Calculated properties

When krutaite (copper diselenide) is calculated with linear response in r2SCAN, the e-ph coupling parameter λ from the r²SCAN meta-GGA is 0.61. We ran linear response in r2SCAN on AgCdAl8 (R3m) and found that its e-ph coupling parameter λ from the r²SCAN meta-GGA is 0.40. When CaC6 (P6/mmm) is calculated with linear response in r2SCAN, the e-ph coupling parameter λ from the r²SCAN meta-GGA is 1.07. When CaC6 (R-3m) is measured, the electron–phonon coupling constant is 0.71 (by McMillan's formula, McMillan formula). We ran linear response in r2SCAN on Ra7BaPt (I4mm) and found that its e-ph coupling parameter λ from the r²SCAN meta-GGA is 0.13. When RaBaBi (I4/mmm) is calculated with linear response in r2SCAN, the e-ph coupling parameter λ from the r²SCAN meta-GGA is 0.33. We ran linear response in r2SCAN on Ba2SrCa (Fm-3m) and found that its e-ph coupling parameter λ from the r²SCAN meta-GGA is 0.40. We ran linear response in r2SCAN on Sr2Rh3Ir2B4 (Fmmm) and found that its e-ph coupling parameter λ from the r²SCAN meta-GGA is 0.82. We ran linear response in r2SCAN on LiYRh4 (F-43m) and found that its e-ph coupling parameter λ from the r²SCAN meta-GGA is 1.77. When Ti2Cu2SiP (P4mm) is calculated with linear response in r2SCAN, the e-ph coupling parameter λ from the r²SCAN meta-GGA is 0.25. We ran linear response in r2SCAN on LuYRh2 (Fm-3m) and found that its e-ph coupling parameter λ from the r²SCAN meta-GGA is 0.08. When BaLa7Bi8 (Fm-3m) is calculated with linear response in r2SCAN, the e-ph coupling parameter λ from the r²SCAN meta-GGA is 0.16. When RaSr4 (I4/m) is calculated with linear response in r2SCAN, the e-ph coupling parameter λ from the r²SCAN meta-GGA is 0.20.